[HSE12s] Y3InO in Pm-3m: calculated band gap = 0.00 eV
[r²SCAN+D3(BJ)-ATM] HfTi2SiC4 in P3m1: mean electron effective mass = 0.67 electron masses
[DFT-HSE06] Heusler Co2FeSn in Fm-3m: elastic constant C44 = 106.1 GPa, largest spin moment on one atom = 3.361 μB, Poisson's ratio (Hill average) = 0.268, longitudinal speed of sound in a polycrystal = 5.444 km/s, transverse speed of sound in a polycrystal = 3.063 km/s, elastic Debye temperature = 427.2 K
[optPBE-vdW] titanium mononitride (TiN), biaxial ε_∥ = +1.5%, (001) plane: resistivity times mean free path, ρλ (in the basal plane) = 6.319 10⁻¹⁶ Ω m², resistivity times mean free path, ρλ (along c) = 6.063 10⁻¹⁶ Ω m², energy relative to the unstrained cell = 8.251 meV/atom, mean in-plane stress, positive in tension = 8.881 GPa
[B3LYP] Ga3AlP2Sb2 in Cmm2, +4.5% uniaxial deformation along [001]: calculated band gap = 0.93 eV
[SOGGA] Sc3TiIr4 in P4/mmm: density of states within about 0.2 eV of the Fermi level = 0.441 states/eV per atom
[PET-OMat-S (machine-learned potential)] silicon dioxide (SiO2) in Ama2: volume = 15.7 Å³ per atom [experimental value: SiO2 (P3221): volume = 12.56 Å³/atom (diffraction)]
[HSE12s] Rb2KAu3Bi2 in R-3m: elastic Debye temperature = 88.98 K
[DFT (LDA)] Mg2Cd4S3Se3 in P3m1, biaxial ε_∥ = +2%, (0001) plane: volume = 25.9 Å³ per atom
[SCAN+rVV10] InGaNSb in Pmn21 (remark: doubtful: it includes the strain energy of another functional's geometry): formation energy = -0.13 eV per atom
[DFT-PBEsol] TiRu2Ge in Fm-3m: lowest optical phonon at the zone centre (negative if imaginary) = 209.8 cm⁻¹
[r²SCAN+rVV10] Ti2PtS4Se2 in P3m1: density of states within about 0.2 eV of the Fermi level = 0.134 states/eV per atom
[DFT-HSE06] Nb3W4Mo in P4/mmm: calculated band gap = 0.00 eV
[SevenNet-0 (machine-learned potential)] KPdS6Br in P312 (remark: without LO-TO splitting): highest zone-center phonon frequency = 431 cm⁻¹
[PET-OMAD-S (machine-learned potential)] MgMoO4 in Cmcm (remark: without LO-TO splitting): highest zone-center phonon frequency = 945 cm⁻¹
[DFT-HSE06] Ge6SiC in R3m, +0.5% uniaxial deformation along [0001]: volume = 19.8 Å³ per atom